compound & space group & case & measured & functional & computed band gap [eV] \\
\hline
Rb$_2$GeBr$_2$I$_2$ & I4/mmm & (001) in-plane biaxial strain of +2% & - & LDA & 1.01 \\
barium zirconium oxide BaZr$_4$O$_9$ & Pmmn & - & - & GW (G₀W₀@PBE) & 5.67 \\
MgHg2WN4 & I-42m & - & - & HSE06 & 1.14 \\
chalcopyrite ZnSiP$_2$ & - & (110) in-plane biaxial strain of -2.4% & ZnSiP2 (chalcopyrite, I-42d): band gap 2.1 eV (earlier experiments on single crystals) & revPBE0 & 2.38 \\
Ti$_4$SnSiC$_2$ & P$\bar{6}$m2 & - & - & r2SCAN+SOC & 0.00 \\
Y-Hf-Al compound YHf$_2$Al$_4$ & I4/mmm & (001) in-plane biaxial strain of +0.8% & - & r2SCAN & 0.00 \\
lanthanum gold antimonide LaAuSb & P6$_3$/mmc & - & - & HSE06 & 0.00 \\
platinum bismuth arsenide Pt$_{16}$BiAs & C2/m & - & - & HSE06 & 0.00 \\